formula; symmetry; system; method; remark; result; experiment
rhombohedral AgSe₂Y; R3̄m, no. 166; -; WC; doubtful: it includes the strain energy of another functional's geometry; energy of formation -1.24 eV/atom; -
Al5Sb4As; R-3m; -; DFT-LDA; -; volume 21.8 Å³/atom; -
hexagonal AlPd₃; P6₃/mmc, no. 194; -; LDA+SOC; -; density of states within about 0.2 eV of the Fermi level 0.814 states/eV per atom; -
monoclinic Ca₂O₈Si₃; C2/m, no. 12; -0.5% biaxial strain in the (001) plane; HSE; -; "onset of strong absorption (10 per μm) 8.093 eV; reflectance at 589 nm 6.677 %; refractive index at 589 nm 1.697; extinction coefficient at 589 nm 0.000; refractive index at 193 nm 1.861; extinction coefficient at 193 nm 0.000"; -
orthorhombic Au₅PdZn₄; Cmmm, no. 65; -; PET-OMat-S (machine-learned potential); -; volume 16.2 Å³/atom; -
cubic AlNbRu₂; Pm3̄m, no. 221; -; PET-OMat-S (machine-learned potential); -; energy of formation -0.56 eV/atom; -
monoclinic Pb₅S₂Se₂Te; C2/m, no. 12; -; r²SCAN; -; "lattice constant a 14.45 Å; lattice constant b 4.366 Å; lattice constant c 10.67 Å; density 7.850 g/cm³; mean distance to the nearest neighbour 3.017 Å; β of the conventional cell 119.5 °"; -
Mg2TaN3; C2/c; +0.75% uniaxial strain along [010]; GGA-PBEsol; -; mean electron mass 0.57 m_e; -
orthorhombic BiLa₂Te₂Y; Imm2, no. 44; -2.4% uniaxial strain along [001]; HSE12; -; "density of states within about 0.2 eV of the Fermi level 0.421 states/eV per atom; energy relative to the unstrained cell 3.248 meV/atom; uniaxial stress, positive in tension -1.337 GPa"; -
tetragonal CdHgS₂; P4/mmm, no. 123; -; DFT-LDA; -; elastic Debye temperature 264.4 K; -
Mg2CdHg3O6; C2/m; -; GW (G₀W₀@PBE); -; calculated band gap 2.81 eV; -
tetragonal NbPb₂TaY₂; P4̄m2, no. 115; -; MS1; -; energy of formation -0.30 eV/atom; -
tetragonal CrHf₂Zn; P4/mmm, no. 123; on the lattice of Ti2CrZn; PBEsol+DMFT; -; "largest lasting moment of a d shell in the paramagnet 0.417 μB; largest instantaneous moment of a d shell 1.901 μB; mass enhancement of the quasiparticles 1.225"; -
orthorhombic BiIn₃Pd₂; Fmm2, no. 42; -; PET-OMat-S (machine-learned potential); without LO-TO splitting; top optical phonon 162 cm-1; -
orthorhombic Ir₁₀TaV; Imm2, no. 44; +2.4% biaxial strain in the (001) plane; r²SCAN; -; volume 14.8 Å³/atom; -
orthorhombic Cd₃MgSe₃Te; Amm2, no. 38; on the lattice of MgZn3Se3Te; HSEsol; doubtful: a control may not isolate what it is meant to, or may not be quite as described; "calculated smallest direct gap 1.591 eV; hole mass (harmonic mean over directions) 0.325 m_e"; -
monoclinic Co₂PtSi₃Ti₃; Cm, no. 8; +1% uniaxial strain along [001]; CHGNet 0.3.0 (machine-learned potential); -; "energy relative to the unstrained cell 0.432 meV/atom; uniaxial stress, positive in tension 0.961 GPa"; -
tetragonal CaSSeY; P4mm, no. 99; -; DFT-LDA; doubtful: it includes the strain energy of another functional's geometry; energy of formation -2.15 eV/atom; -
SrMnPb; P4/nmm; -; DFT-LDA; not the ground state; "density of states within about 0.2 eV of the Fermi level 0.897 states/eV per atom; spin polarisation near the Fermi level -29.31 %; largest spin moment on one atom 3.363 μB; orbital moment of the most magnetic element 0.075 μB"; -
hexagonal In₃Pd₂PtZr₃; P6̄2m, no. 189; on the lattice of Ti3Pd2PtIn3; DFT-LDA; doubtful; density of states within about 0.2 eV of the Fermi level 0.653 states/eV per atom; -
orthorhombic Bi₂GeLa₆; Amm2, no. 38; -; r²SCAN; -; "density 7.405 g/cm³; mean distance to the nearest neighbour 3.171 Å; lattice constant a 4.551 Å; lattice constant b 15.13 Å; lattice constant c 8.623 Å; mean distance from the Bi site to its 9 nearest neighbours 3.461 Å"; -
Cr2TaMoC4; Cm; -; r²SCAN; -; "density 9.195 g/cm³; mean distance to the nearest neighbour 2.089 Å; lattice constant a 9.909 Å; lattice constant b 5.714 Å; lattice constant c 7.382 Å; β of the conventional cell 132.2 °"; -
B2 AlPt; Pm3̄m, no. 221; -; GW (G₀W₀@PBEsol); -; calculated band gap 0.00 eV; AlPt (cubic chiral B20 (FeSi type), P213): band gap 0 eV (metallic, no gap)
orthorhombic CuMoRuW; Pmm2, no. 25; at 7.5 GPa; r²SCAN; -; volume 13.9 Å³/atom; -
orthorhombic Ga₄HfTi₂; Immm, no. 71; -; SevenNet-0 (machine-learned potential); doubtful: it relaxed to a cell whose proportions differ from the given one's by over 8%; energy of formation -0.40 eV/atom; -
orthorhombic Hg₂Pb₃Se₂Te₃; Immm, no. 71; -; WC; -; calculated band gap 0.00 eV; -
tetragonal Al₂N₅Sc₃; I4̄m2, no. 119; -; HSE; -; calculated smallest direct gap 3.297 eV; -
trigonal AuBiPb; P3m1, no. 156; +2% biaxial strain in the (0001) plane, other dimensions held; PET-OMat-S (machine-learned potential); -; "energy relative to the unstrained cell 2.886 meV/atom; mean in-plane stress, positive in tension 0.475 GPa"; -
monoclinic Ag₃BiTe₄; C2/m, no. 12; -; PET-OMat-S (machine-learned potential); without LO-TO splitting; top optical phonon 162 cm-1; -
triclinic F₃Ge₃O₄P; P1, no. 1; -; evGW@r2SCAN; -; calculated band gap 7.31 eV; -
trigonal Pt₃S₄Se₆Ta₂; P3m1, no. 156; -; rev-vdW-DF2; -; calculated band gap 0.00 eV; -
monoclinic BrIrTe; C2/m, no. 12; -; r2SCAN+D3(BJ); -; mean electron mass 0.47 m_e; -